Ti4As3 [I-43d] by r2SCAN meta-GGA -> net magnetic moment 0.00 μB/atom
Ga32BiAs8P23 [P-42m] by r2SCANh -> volume 21.0 Å³/atom
orthorhombic Al5Si4C4N5 [#36] by r2SCAN+rVV10 -> formation energy -1.06 eV/atom
monoclinic NaZr2N3 [#12] by r2SCAN meta-GGA -> formation energy -1.55 eV/atom
monoclinic Ba7PbCu4Ir4O24 [#3] by r2SCAN+U -> volume 13.3 Å³/atom
orthorhombic LaBi2Cu3O3S3 [#59], H interstitial defect by r2SCAN, against HSE06's band edges -> defect's donor level, below the conduction-band bottom 0.85 eV, defect's acceptor level, above the valence-band top 1.29 eV, defect's deepest level, from the nearer band edge 0.85 eV, formation energy of interstitial H⁺ at the valence-band top 0.73 eV
Sm2Ni2Si2Br [P-4m2] by r2SCAN meta-GGA -> density 6.20 g/cm³, energy above competing phases 23 meV/atom, states at Fermi level 0.32 per eV per atom
tetragonal NaLiMgSiTe4 [#82] by r2SCAN+rVV10 -> density 3.91 g/cm³, energy above competing phases 28 meV/atom, cohesive energy 3.16 eV/atom
trigonal Hf9Al8B12 [#164] by r2SCAN meta-GGA -> net magnetic moment 0.00 μB/atom
SrCo7F16 [Fm-3m] by HSE06 hybrid DFT -> volume 11.1 Å³/atom
tetragonal HfTiSb [#139] by r2SCAN meta-GGA -> volume 20.1 Å³/atom
monoclinic LaTa2VO9 [#4] by r2SCAN meta-GGA -> density 7.02 g/cm³, energy above competing phases 61 meV/atom, cohesive energy 6.98 eV/atom
triclinic Li16Ni4CrO4(PO4)7 [#1] by r2SCAN+U -> formation energy -2.38 eV/atom
triclinic Sr15Co2Sc2Ti6O35 [#2] by r2SCAN meta-GGA -> density 5.05 g/cm³, energy above competing phases 15 meV/atom, cohesive energy 5.96 eV/atom
Cs8NiPt3As8 [C2/m] by HSE06 hybrid DFT -> theoretical band gap 1.49 eV
tetragonal MgNiSiO4 [#91] by r2SCAN+U -> density 4.45 g/cm³, energy above competing phases 31 meV/atom
monoclinic Be2GeSiBN5 [#5] by r2SCAN meta-GGA -> net magnetic moment 0.00 μB/atom
P15S2 [P21/c] by r2SCAN+rVV10 -> volume 21.2 Å³/atom
Cd8Sb2Te5 [C2/c] by r2SCAN+rVV10 -> bulk modulus 42 GPa
monoclinic C3H3O3N3 [#15] by r2SCAN meta-GGA -> electronic permittivity by r2SCAN 2.67
tetragonal Ti4N5(130) surface [#87] by r2SCAN meta-GGA -> surface energy 1.27 J/m2
orthorhombic CaYAlSi [#38] by DFT (PBEsol) -> mean energy of a set of vacancies 1.89 eV
NaTaO3 [R-3] by r2SCAN meta-GGA -> volume 12.8 Å³/atom; vs measured: NaTaO3 (Pnma): volume 11.74 Å³/atom (diffraction)
cubic VW [#221] by DFT (PBEsol) -> net magnetic moment 0.00 μB/atom
monoclinic Li5Mo7N12 [#12], neutral N vacancy by r2SCAN meta-GGA -> change of the net moment by a vacancy -0.10 μB
MoRe2As7 [I4/mmm] by HSE06 hybrid DFT -> theoretical least direct gap 1.51 eV
monoclinic Ti7Ta2Sn2C6As2 [#10] by r2SCAN meta-GGA -> volume 13.4 Å³/atom
trigonal NiPd2Te2(10-10) surface [#150], spin-restricted by r2SCAN meta-GGA -> surface energy 0.71 J/m2
hexagonal Ca2CuGa2As3 [#187] by DD-r2SCANH with spin-orbit coupling -> excess of the least direct gap over the band gap by DD-r2SCANH 0.00 eV
rhombohedral Be4B6O13 [#160] by HSE06 hybrid DFT -> volume 7.6 Å³/atom
hexagonal gallium(III) sulfide [#185] by HSE06 hybrid DFT -> theoretical least direct gap 3.55 eV; vs measured: Ga2S3 (monoclinic, Cc): band gap 3.05 eV (single crystal, 300 K, thermoreflectance)
tetragonal TaRu4Al3(001) surface [#123] by r2SCAN meta-GGA -> surface energy 2.81 J/m2